Calculated properties

We ran HSE06 on FeKO₃ [No. 221] (spins up-up-down) and found that its net magnetic moment is 0.44 μB/atom.
When Br₃NbO [No. 39] is calculated with MS1, the mean electron effective mass is 2.65 m_e.
We ran PBEsol on BaO₂Sr [No. 187] (+2% uniaxial strain along [11-20], other dimensions held) and found that its energy relative to the unstrained cell is 2.642 meV/atom and its uniaxial stress, positive in tension is 2.508 GPa.
When Mn₂Ni₉Pt [No. 123] is calculated with PBEsol, the volume is 11.1 Å³/atom.
We ran PBEsol+DMFT on Al₃Co₃W₂ [No. 99] and found that its theoretical band gap is 0.00 eV.
When LiMnNi₂ [No. 225] is calculated with r2SCAN, the elastic constant C44 is 85.88 GPa, the largest spin moment on one atom is 3.426 μB, the Poisson's ratio (Hill average) is 0.289, the longitudinal speed of sound in a polycrystal is 5.426 km/s, the transverse speed of sound in a polycrystal is 2.954 km/s and the elastic Debye temperature is 434.9 K.
When Cs₂ScTe₄Y [No. 164] is calculated with PBEsol, the elastic Debye temperature is 183.2 K.
We ran vdW-DF-cx on rhombohedral BiFeO₃ [No. 161] (+1.8% shear strain between [0001] and [11-20]) and found that its net magnetic moment is 0.00 μB/atom. In experiments on BiFeO3 (perovskite), the saturation moment per atom is 0.01 μB (in a saturating field, 5 K, weak ferromagnetism of canted antiferromagnet, epitaxial film, SQUID magnetometry).
When PbSSe₃Zn₃ [No. 25] (+0.5% uniaxial strain along [010]) is calculated with GLLB-SC, the theoretical band gap is 1.37 eV.
When CrP₈V [No. 5] is calculated with LDA (remark: doubtful: it includes the strain energy of another functional's geometry), the formation energy is -0.41 eV/atom.
We ran r2SCAN on AlGeSr [No. 187] (remark: without LO-TO splitting) and found that its highest zone-center phonon frequency is 362 cm-1.
We ran r2SCAN on AsS₄Sc₄ [No. 12] and found that its mean distance from the S site to its first shell of neighbours is 2.605 Å.
We ran r2SCAN on NiCo3Al4 [P4/mmm] and found that its density of states within about 0.2 eV of the Fermi level is 0.545 states/eV per atom, its shear modulus (Hill average) is 92.40 GPa, its Young's modulus (Hill average) is 239.1 GPa, its elastic constant C11 is 300.2 GPa, its elastic constant C12 is 111.5 GPa and its elastic constant C13 is 176.3 GPa.
When Mg4Ag3Ge [R-3m] is calculated with HSE06, the density of states within about 0.2 eV of the Fermi level is 0.250 states/eV per atom.
When Pd₃Y₂Zn [No. 123] (+2% biaxial strain in the (001) plane) is calculated with r2SCAN (remark: doubtful: the k-mesh, or the interpolation on it, may be too coarse), the density of states within about 0.2 eV of the Fermi level is 0.475 states/eV per atom, the energy relative to the unstrained cell is 7.936 meV/atom and the mean in-plane stress, positive in tension is 3.216 GPa.
We ran SOGGA on CoGeMn [No. 62] (+3.38% shear strain between [100] and [001]) and found that its density of states within about 0.4 eV of the Fermi level is 0.633 states/eV per atom, its spin polarisation near the Fermi level is -30.12 % and its largest spin moment on one atom is 3.043 μB. As measured, unstrained CoGeMn (Pnma) has an ordered moment of 3.54 μB (for Mn, 1.2 K, neutron powder diffraction).